DFT results

Q: What does PBEsol give for the Ni-Cu-Ga compound Ni₂CuGa [P4/mmm, no. 123]?
A: The average DOS within approximately ±0.2 eV of the Fermi level is 0.301 states/eV per atom, the G_Hill is 83.26 GPa, the Hill-averaged Young's modulus is 218.0 GPa, the stiffness matrix element C11 is 274.7 GPa, the stiffness matrix element C12 is 128.8 GPa and the stiffness matrix element C13 is 165.8 GPa.

Q: What does LDA+U give for CsUF6 [R-3] (remark: doubtful)?
A: The compression modulus is 22 GPa.

Q: What does LDA give for Hf₂Sn₃S₆Se₄ [P3m1, no. 156] (at 1 GPa)?
A: The electron band mass is 0.47 m0.

Q: What does PBEsol+D3(BJ) give for rock-salt ZnO [Fm3̄m, no. 225] (uniaxial [111] strain of -1%) (remark: doubtful)?
A: The mh* (harmonic average over directions) is 0.747 m0.
When unstrained ZnO (P63mc) is measured, the hole mass is 0.59 m_e (overall value).

Q: What does HSE06@PBE give for Y₄SiO₈ [C2/m, no. 12] (at 6 GPa)?
A: The theoretical bandgap is 5.31 eV.

Task: estimate the r2SCAN+rVV10 result for hafnium zirconium molybdenum nitride (Hf₂ZrMoN₂) [Amm2, no. 38] (with the lattice vectors of Hf₂TiMoN₂).
Answer: average DOS within approximately ±0.2 eV of the Fermi level 0.433 states/eV per atom

Task: estimate the PET-OMat-S (machine-learned potential) result for AgCuHgGeSe₄ [Ama2, no. 40].
Answer: cell volume per atom 26.0 Å^3/atom

Q: What does PBEsol give for magnesium vanadium oxide (Mg₂VO₃) [C2/m, no. 12]?
A: The average Mg-site bond length (6 nearest neighbors) is 2.087 Å.

Task: estimate the SCAN result for the La-Fe-Cu-Al compound LaFeCuAl₅ [Imm2, no. 44] (remark: doubtful: it includes the strain energy of another functional's geometry).
Answer: E_f -0.40 eV atom⁻¹

Task: estimate the PBEsol result for zirconium telluride (Zr₅Te₄) [I4/m, no. 87] (uniaxial [100] strain of +3%).
Answer: cell volume per atom 24.6 Å^3/atom
Experimentally, unstrained Zr5Te4 (I4/m) has a volume of 24.74 Å³/atom (293 K, diffraction).

Q: What does r2SCAN give for the Sr-Pt-Cd compound Sr₂PtCd [R3m, no. 160]?
A: The cell volume per atom is 36.3 Å^3/atom.

Task: estimate the MACE-MPA-0 (machine-learned potential) result for the Nb-Fe-Pd compound NbFePd₄ [Cmmm, no. 65].
Answer: E_f -0.25 eV atom⁻¹

Task: estimate the PBEsol result for Nb6Cr [C2/m].
Answer: average DOS within approximately ±0.2 eV of the Fermi level 1.264 states/eV per atom

Q: What does PBEsol give for copper tin oxide (Cu₆SnO₈) [Fm3̄m, no. 225] (at 3 GPa)?
A: The cell volume per atom is 12.5 Å^3/atom.

Q: What does r2SCAN give for Cu₄Pb₂SeSTe₄ [Cm, no. 8]?
A: The theoretical bandgap is 0.00 eV.

Q: What does PBEsol+SOC give for the Ti-Ir-Au compound Ti₄IrAu [P4/mmm, no. 123] (remark: doubtful: the average over energy may be far from the value at the Fermi level itself, and can even change the other way)?
A: The average DOS within approximately ±0.2 eV of the Fermi level is 0.516 states/eV per atom.

Task: estimate the PBEsol result for HfSeH₂ [R3m, no. 160].
Answer: E_f -0.84 eV atom⁻¹

Q: What does GLLB-SC give for Mg₄Pb₄Te₃SSe₄ [P1, no. 1]?
A: The mh* (harmonic average over directions) is 0.503 m0.

Task: estimate the PET-OMat-S (machine-learned potential) result for ruthenium germanide (Ru₈Ge) [I4/mmm, no. 139].
Answer: stiffness matrix element C44 147.0 GPa, Poisson's ratio (Hill) 0.304, polycrystalline longitudinal sound velocity 5.983 km/s, S-wave velocity of the polycrystalline material 3.175 km/s and θD^el 438.7 K

Q: What does r2SCAN+D3(BJ) give for C₁₀H₂CuF₁₂O₄ [P1̄, no. 2] (at 4 GPa)?
A: The lowest zone-center optical phonon frequency (negative if imaginary) is 46.91 cm-1.

Task: estimate the r2SCAN+D3(BJ) result for willemite-type Zn₂GeO₄ (uniaxial [0001] strain of -1%).
Answer: E(ε) − E(0) 0.689 meV atom⁻¹ and uniaxial stress (+ tensile, − compressive) -1.675 GPa

Task: estimate the r2SCAN-L result for SnGeIn₄Se₈ [R3m, no. 160].
Answer: cell volume per atom 28.3 Å^3/atom

Q: What does HSE06 give for Sr2Nb2O7 [Cmc21]?
A: The theoretical minimum direct band gap is 4.355 eV.
Experimentally, it has a band gap of 4.0 eV (layered perovskite).

Task: estimate the r2SCAN result for BaCaAsH [P6₃mc, no. 186].
Answer: electron band mass 1.10 m0